| Compound | Space group | System | Method | Remark | Mean atomic volume [A^3/atom] | observed |
|---|---|---|---|---|---|---|
| CsVCl3 | P63/mmc | +1% biaxial strain in the (0001) plane | PET-OMat-S (machine-learned potential) | - | 30.3 | unstrained CsVCl3 (P63/mmc): volume = 27.28 Å³/atom (diffraction) |
| Hf2Zr2NbS10 | P3m1 | - | r2SCAN+D3(BJ) | - | 21.8 | - |
| SrGe4Se4S | Immm, #71 | - | GGA-PBEsol | - | 22.8 | - |
| Ir8Ni3 | C2/m, #12 | pressure: 5 GPa | SOGGA11 | - | 13.4 | - |
| Ti6In2N | P-3m1, #164 | pressure: 1.5 GPa | PET-OMat-S (machine-learned potential) | - | 16.2 | - |
| LaMnIn5 | P4/mmm, #123 | biaxially strained by +0.5% in the (100) plane | r²SCAN | doubtful | 25.4 | - |
| MoCu5 | Cmmm, #65 | - | PET-OMat-S (machine-learned potential) | - | 12.6 | - |
| CaBiSeS | R3m, #160 | - | PET-OMat-S (machine-learned potential) | - | 26.8 | - |
| Pt2Ni3Pb4 | P3m1 | - | r²SCAN | - | 19.0 | - |
| MnHg3Se4 | P-43m, #215 | biaxially strained by +1% in the (111) plane | GGA-PBEsol | - | 27.9 | - |
| 1T-NbSe2 | P-3m1, #164 | - | r2SCAN+D3(BJ) | - | 21.8 | NbSe2 (P-6m2): volume = 21.56 Å³/atom (diffraction) |
| FePd2Ga | P4/mmm, #123 | - | r²SCAN | - | 14.2 | - |
| ScTi3Bi2P2 | P3m1, #156 | ordered, space group P3m1, 26% unlike pairs | r2SCAN+SOC | - | 19.6 | - |
| Nb2MoSe4Te2 | P3m1 | -0.5% uniaxial strain along [1-100] | r2SCAN+rVV10 | - | 24.1 | - |
| Mg2Pb3S3Se2 | Imm2, #44 | biaxially strained by +2% in the (001) plane | PET-OMAD-S (machine-learned potential) | - | 24.3 | - |
| Pt2GeSi2 | P6_3/mmc, #194 | - | MACE-MPA-0 (machine-learned potential) | - | 16.7 | - |